Computed values

With r²SCAN, we obtain for tin silicide (Sn3Si5) (I-42m, tetragonal) a cell length a of 5.866 Å and a unit-cell edge length c of 11.72 Å.
Calculations on a neutral missing Si atom in titanium iridium silicide (TiIrSi) (Pnma, orthorhombic) (24-atom host supercell) with HSE (remark: doubtful: the average over energy may be far from the value at the Fermi level itself, and can even change the other way) yield an electronic DOS in a window of about ±0.4 eV centered on the Fermi energy of 0.372 states/eV per atom.
Calculations on Mg6PSe5 (Cm) (close pair) with GGA-PBEsol yield a calculated maximum bandgap in the neighbourhood of the Fermi energy of 1.668 eV and a calculated energy separation between the highest filled and lowest empty states of 1.668 eV.
Calculations on calcium yttrium zirconium nitride (CaY3Zr2N6) (C2/m, monoclinic) with GGA-PBEsol yield an electronic DOS in a window of about ±0.4 eV centered on the Fermi energy of 0.141 states/eV per atom, a Voigt–Reuss–Hill shear modulus of 137.8 GPa, a Young's modulus (Voigt–Reuss–Hill average) of 332.0 GPa, a Voigt-Reuss-Hill Poisson ratio ν_VRH of 0.204, a longitudinal sound velocity vl (polycrystalline) of 7.884 km/s and a speed of sound (shear waves, polycrystal) of 4.807 km/s.
When TiO2 (P42/mnm) is measured, the volume is 10.41 Å³/atom (diffraction). With rigid-ion Morse (force field), we obtain for rutile (TiO2) a volume per atom of 10.5 Å^3/atom.
With r2SCAN+rVV10, we obtain for a 2D sheet of Sn2Zr2S7Se (Pm, monoclinic) (1 layer thick) a CBM depth below vacuum of 6.19 eV.
Calculations on HgCd2S2Te(100) (I-4m2, tetragonal) (4.3 Å slab) with DFT-LDA yield a calculated direct band gap of 1.275 eV.
With SCAN, we obtain for copper gallium telluride (CuGaTe2) (P3m1, trigonal) an electronic DOS in a window of about ±0.4 eV centered on the Fermi energy of 0.234 states/eV per atom.
Calculations on the Ru-Cu-Al compound RuCu8Al3 (P3m1, trigonal) with GGA-PBEsol yield an electronic DOS in a window of about ±0.4 eV centered on the Fermi energy of 0.370 states/eV per atom, a c11 of 273.6 GPa, a c12 of 119.8 GPa, a c13 of 90.30 GPa, a c33 of 310.4 GPa and a c44 of 31.84 GPa.
With vdW-DF2, we obtain for a neutral Ti-on-Hf antisite (site 2 of 2) in Hf2TiVO8 (Pmmm) (36-atom cell) a net magnetic moment of the simulation cell (spin only) of 3 μ_B and a largest single-site spin moment (m_max) of 1.038 μ_B.
With GGA-PBEsol, we obtain for the (101) face of Zr-Ru-Ni compound Zr5Ru4Ni (P4/mmm, tetragonal) (9.5 Å slab) a calculated band gap Eg of 0.00 eV.
With mTASK, we obtain for CuMg2As2O8 (P-1, triclinic) a largest single-site spin moment (m_max) of 0.698 μ_B.
Calculations on the (10-10) face of zirconium nickel silicide (ZrNi2Si) (P63/mmc, hexagonal) (3.4 Å slab) with r²SCAN yield a surface energy σ of 2.72 J/m2.
With HISS+SOC, we obtain for Re2WNi12 (I4/m) a calculated band gap Eg of 0.00 eV.
Calculations on Ge2Bi2S2Te3 (Cm) with rev-vdW-DF2 yield a calculated band gap Eg of 0.42 eV.
Calculations on Cs3SbTe3 (R3m, rhombohedral) with HSE yield a me* of 0.49 m0.
Calculations on the neutral Cu interstitial in potassium cadmium tin phosphide (K2Cd3SnP4) (P1, triclinic) (30-atom cell, μi = μi(pure element)) with optB88-vdW (remark: doubtful: it includes the strain energy of another functional's geometry) yield a defect formation energy of 1.19 eV.
With GAM, we obtain for the (100) face of Zr-Sn compound Zr2Sn (I4/mmm, tetragonal) (9.3 Å slab) (remark: doubtful: it includes the strain energy of another functional's geometry) a surface energy σ of 2.06 J/m2.
Calculations on the (001) surface of ScMnGe (I4/mmm) (13.4 Å film) with HSE (remark: doubtful: the cells may be in different spin or electronic states, so their differences needn't come from the stated change) yield a work function of 2.92 eV.
With GGA-PBEsol, we obtain for the (11-20) face of Co-Pt-Ni compound Co3Pt3Ni (R3m, rhombohedral) (6.6 Å slab) a total magnetic moment per atom of 1.06 μ_B/atom.
With HISS+SOC, we obtain for the Mg-Hf-Zr-Zn compound MgHfZrZn (P4mm, tetragonal) an electronic DOS in a window of about ±0.2 eV centered on the Fermi energy of 0.672 states/eV per atom and an average Fermi velocity of 3.772 10⁵ m/s.
With r²SCAN, we obtain for S-site Br (site 5 of 5) in lead tin mercury sulfide (Pb2Sn2HgS5) (Cm, monoclinic) (1 in every 15 substituted) (remark: doubtful) a substitution energy E_sub of 0.13 eV.
With r²SCAN, we obtain for a neutral H interstitial in NbPdGe (P-62m) (27-atom cell, from the pure elements) a defect formation energy of 0.40 eV.
Calculations on the (100) face of beryllium zinc sulfide (BeZn4S5) (I-4m2, tetragonal) (5.6 Å slab) with HSE (remark: doubtful: it includes the strain energy of another functional's geometry) yield a surface energy σ of 0.53 J/m2.
When undoped YN (Fm-3m) is measured, the band gap is 1.5 eV. Calculations on Y-site Sr in B1 YN (doped with 3.7% strontium) with HSE yield a calculated maximum bandgap in the neighbourhood of the Fermi energy of 1.158 eV and a calculated energy separation between the highest filled and lowest empty states of 0.000 eV.
With r²SCAN, we obtain for palladium silver telluride (Pd3AgTe) (P21/m, monoclinic) an electronic DOS in a window of about ±0.2 eV centered on the Fermi energy of 0.352 states/eV per atom.
With GGA-PBEsol, we obtain for the (11-20) face of hafnium tantalum vanadium carbide (HfTaVC2) (R3m, rhombohedral) (9.3 Å slab) a surface energy σ of 3.33 J/m2.
Calculations on the La-Sc-Rh compound LaSc2Rh9 (C2/m, monoclinic) with PET-OMAD-S (machine-learned potential) yield a lowest zone-centre optic mode frequency (negative when imaginary) of 46.08 cm-1.
With HSE, we obtain for C-site Si (next to 3 Nb and 2 Ta) in tantalum niobium carbide (TaNbC2) (P-6m2, hexagonal) (1 in every 16 substituted) (remark: doubtful: it includes the strain energy of another functional's geometry) a substitution energy E_sub of 3.27 eV.
Calculations on the (100) face of lithium strontium tin selenide (Li2SrSnSe4) (I-42m, tetragonal) (7.0 Å slab) with r2SCAN+SOC yield a CBM depth below vacuum of 3.91 eV.
Calculations on a 2D sheet of Mo2WS3Te3 (Cm, monoclinic) (layer count 2) with DFT-LDA (remark: doubtful) yield a work function of 5.99 eV.
Calculations on neutral interstitial S in AuNaS2O8 (P21/c, monoclinic) (48-atom cell, μi = μi(pure element)) with r2SCAN+rVV10 (remark: doubtful: it includes the strain energy of another functional's geometry) yield a defect formation energy of 1.42 eV.